First-principles data

We ran HSE06 on Cs₂TlCl₃ (Immm) (+1.5% biaxial strain parallel to (001)) (remark: without LO-TO splitting) and found that its maximum zone-center phonon frequency (no LO-TO splitting) is 121 1/cm.
We ran PBEsol on Nb2Ni2GeSi (P4mm) (remark: without LO-TO splitting) and found that its maximum zone-center phonon frequency (no LO-TO splitting) is 404 1/cm.
When HfZr₂ (P6/mmm) (-0.5% biaxial strain parallel to (0001)) is calculated with PBEsol (remark: without LO-TO splitting), the maximum zone-center phonon frequency (no LO-TO splitting) is 169 1/cm.
We ran r2SCAN on γ-CuI (F4̄3m) (remark: without LO-TO splitting) and found that its maximum zone-center phonon frequency (no LO-TO splitting) is 130 1/cm. As measured, it has a highest zone-centre phonon of 133.3 cm⁻¹ (zinc blende (gamma), single crystal, 10 K, first-order Raman scattering).